When Ti3RuCoCu (space group P4mm, #99) is calculated with HSE06, the volume is 13.8 Å³ per atom.
We ran GFN1-xTB (tight binding) on NbMo3S2Se6 (space group P3m1, #156) (remark: doubtful: it relaxed to a cell whose proportions differ from the given one's by over 8%) and found that its volume is 18.8 Å³ per atom.
When CaLaAgGa (space group F-43m, #216) is calculated with PET-OMat-S (machine-learned potential), the volume is 26.5 Å³ per atom.
When Ru2PdSi2 (space group P4/mbm, #127) is calculated with HSE06, the volume is 13.1 Å³ per atom.
When Mg3HgSe4 (space group P-43m) (+2.4% biaxial strain in the (111) plane) is calculated with PBEsol, the volume is 27.5 Å³ per atom.
We ran r2SCAN on Rb4AuI3 (space group Cmmm) (at 4 GPa) and found that its volume is 39.4 Å³ per atom.
When CSe2 (space group Cmce, #64) (at a pressure of 1.5 GPa) is calculated with SCAN+rVV10, the volume is 24.9 Å³ per atom.
We ran r²SCAN+D3(BJ)-ATM on ordered CdSe0.25Te0.75 (space group I-42m, #121) and found that its volume is 33.1 Å³ per atom.
When Ge-I (at a pressure of 2 GPa) is calculated with LDA, the volume is 21.3 Å³ per atom. When Ge (Fd-3m) at ambient pressure is measured, the volume is 22.63 Å³/atom (diffraction).
When Ba2PbF6 (space group Immm, #71) ((010) in-plane biaxial strain of -0.8%) is calculated with r2SCAN, the volume is 18.8 Å³ per atom.
We ran PBEsol on BaAgZn2 (space group R3m, #160) and found that its volume is 24.7 Å³ per atom.
When TaRh2 (space group Cmmm) is calculated with optB88-vdW, the volume is 15.2 Å³ per atom.